Calculated properties

PET-OMAD-S (machine-learned potential) predicts that Hf2Si2PBr [P4mm, No. 99] has a compression modulus of 120 GPa.
MACE-MPA-0 (machine-learned potential) predicts that HfZr2S6 [P-3m1, No. 164] has a compression modulus of 84 GPa.
When Ti (P6/mmm) is measured, the bulk modulus is 107 GPa (equation of state from high pressure-temperature diffraction). PW91 predicts that Ti [P6/mmm] has a compression modulus of 119 GPa.
PET-OMat-S+D3(BJ) (machine-learned potential) gives CaMg2AsBi [P3m1, No. 156] a compression modulus of 45 GPa.
PET-OMat-S (machine-learned potential) predicts that Sr2MnTeO6 [C2/m, No. 12] has a compression modulus of 119 GPa.
MACE-MPA-0 (machine-learned potential) gives RhCo3Pt [R3m, No. 160] a compression modulus of 212 GPa.
GGA-PBE gives Cs4IrPtF12 [P-3m1, No. 164] a compression modulus of 16 GPa.
As measured, Mg (P63/mmc) has a bulk modulus of 35.6 GPa (polycrystal). optB88-vdW predicts that face-centered cubic magnesium has a compression modulus of 37 GPa.
SevenNet-0 (machine-learned potential) predicts that Ag2TaNbO6 [Amm2, No. 38] has a compression modulus of 65 GPa.
PET-OMat-S (machine-learned potential) predicts that ReMoO6 [P4mm, No. 99] has a compression modulus of 161 GPa.
LAK predicts that cubic perovskite PbSnO3 [Pm-3m] has a compression modulus of 168 GPa.
MACE-MPA-0 (machine-learned potential) predicts that ScYAl2O6 [R3, No. 146] has a compression modulus of 160 GPa.
SevenNet-0 (machine-learned potential) gives FeMn2CSn [P4/mmm, No. 123] a compression modulus of 193 GPa.
GGA-PBE gives SiSn [R-3m] a compression modulus of 55 GPa.
PET-OMat-S (machine-learned potential) predicts that NbTi3Si2Ge2 [Pmmm] has a compression modulus of 127 GPa.
MACE-MPA-0 (machine-learned potential) gives IrCoSi2 [Pmn21] (remark: doubtful: it relaxed to a cell whose proportions differ from the given one's by over 8%) a compression modulus of 188 GPa.